Calculated properties

When KSrCO3F (space group P-6m2) is calculated with PET-OMat-S+D3(BJ) (machine-learned potential), the V/N is 16.3 A^3/atom. Measurements on it find a volume of 16.07 Å³/atom (293 K, diffraction).
We ran PBEsol on ordered Al0.5In0.5GaO3 (space group P-3m1) (biaxially strained by -0.5% in the (0001) plane) and found that its V/N is 10.6 A^3/atom.
When ordered Ga0.5In0.25Al0.25P (space group P3m1) (P3m1 site ordering, fraction of unlike pairs = 40%) is calculated with PBEsol, the V/N is 21.5 A^3/atom.
We ran SevenNet-l3i5 (machine-learned potential) on CuLiMn4S8 (space group F-43m) and found that its G_VRH is 23.55 GPa, its polycrystalline Young's modulus (Hill) is 64.20 GPa, its elastic stiffness c11 is 101.9 GPa, its elastic stiffness c12 is 66.06 GPa and its elastic stiffness c44 is 28.26 GPa.
We ran PET-OMat-S (machine-learned potential) on Ba2NbO6Ti (space group P4/mmm) (remark: without LO-TO splitting) and found that its ω_max(Γ) is 541 cm-1.
We ran PET-MAD-S 1.6 (machine-learned potential) on F6InY (space group P4/mmm) and found that its ΔEf is -3.59 eV/atom.
When CoGeLi2O4 (space group P2/m) (uniaxial strain ε = -1% along [010]) is calculated with PET-OMat-S (machine-learned potential), the V/N is 9.1 A^3/atom.
We ran PBE on tetragonal PbTiO3 (space group P4mm) (+2% biaxial strain in the (110) plane) and found that its V/N is 14.5 A^3/atom. In experiments on unstrained PbTiO3 (P4mm), the volume is 12.66 Å³/atom (90 K, diffraction).
When Fe (space group Fm-3m) is calculated with MACE-MPA-0 (machine-learned potential), the longitudinal wave speed cL in a polycrystal is 4.277 km s⁻¹, the speed of sound (shear waves, polycrystal) is 2.898 km s⁻¹ and the ΘD (elastic) is 432.7 K. As measured, Fe (Im-3m) has a longitudinal speed of sound of 5920 m/s (acoustic wave velocities) and a transverse speed of sound of 3.24 km/s (polycrystal, 295 K). As measured, Fe (α, Im-3m) has a Debye temperature of 464 K.
We ran HSE06 on ScSbSeTe2 (space group Cm) (remark: doubtful: the step to a band edge, which was taken from another method's bands, may not hold here) and found that its calculated minimum vertical band gap is 0.555 eV.
When Mo3ReS6Se2 (space group P3m1) is calculated with LDA, the mean density of states in a window of roughly ±0.4 eV centred on EF is 0.239 states/eV per atom.
We ran PBEsol on ordered KCl0.5Br0.5 (space group Cm) and found that its energy relative to the C2/m ordering is -0.735 meV per atom.
We ran PET-OMAD-S+D3(BJ) (machine-learned potential) on CdPSe3 (space group R-3) (biaxially strained by -1% in the (0001) plane) and found that its V/N is 22.2 A^3/atom.
We ran LDA on Cd3SSi (space group P3m1) (remark: doubtful: it includes the strain energy of another functional's geometry) and found that its ΔEf is 0.08 eV/atom.
We ran PBE on BiGaO3 (space group C2/m) (+1.6% [001] uniaxial strain, lateral dimensions fixed) and found that its average nearest-neighbour interatomic distance is 2.057 Å, its distance from oxygen to the closest atom in its first coordination shell is 1.956 Å and its maximum distance from O to its first-shell neighbors is 2.139 Å.
When EuRh2As2 (space group I4/mmm) is calculated with PBE (remark: doubtful), the mean density of states in a window of roughly ±0.2 eV centred on EF is 0.921 states/eV per atom and the near-EF spin polarization is 31.13 %.
We ran PBEsol on Nb2Si6Ti (space group C222) and found that its density is 5.226 g/cm^3, its average nearest-neighbour interatomic distance is 2.558 Å, its a is 4.735 Å, its b is 8.227 Å, its length of lattice vector c is 6.561 Å and its Nb-site bond length averaged over the 10 nearest neighbours is 2.685 Å.
We ran PET-OMat-S (machine-learned potential) on ordered AlP0.25As0.25Sb0.5 (space group Pm) and found that its compression modulus is 59 GPa.
We ran PBE on SbPbBiO6 (space group P312) and found that its ΘD (elastic) is 292.4 K.
We ran PBE on CuS2Sb (space group C2/c) and found that its density is 4.734 g/cm^3, its average nearest-neighbour interatomic distance is 2.328 Å, its a is 11.88 Å, its b is 4.775 Å, its length of lattice vector c is 12.63 Å and its angle between the a and c axes of the conventional cell is 102.2 °. Experimentally, CuS2Sb (chalcostibite, Pnma) has a density of 4.95 g/cm³.
When ordered Sn0.25Ge0.375Si0.375 (space group Pm) is calculated with PBEsol (remark: doubtful), the mean density of states in a window of roughly ±0.2 eV centred on EF is 0.073 states/eV per atom.
When zinc blende AgCl is calculated with PBE (remark: doubtful), the mean high-frequency relative permittivity is 3.763 and the static refractive index n(0) averaged over directions is 1.940. As measured, AgCl (Fm-3m) has a refractive index of 2.071 (at 589.3 nm). As measured, AgCl (phase not stated) has an electronic permittivity of 4 (from n squared).
We ran r2SCAN on ordered Cd0.5Zn0.5Se (space group P3m1) and found that its V/N is 25.8 A^3/atom.
When ordered Sc0.5Ga0.5N (space group P4/mmm) (biaxially strained by +1.5% in the (001) plane) is calculated with PBE, the calculated bandgap is 0.00 eV.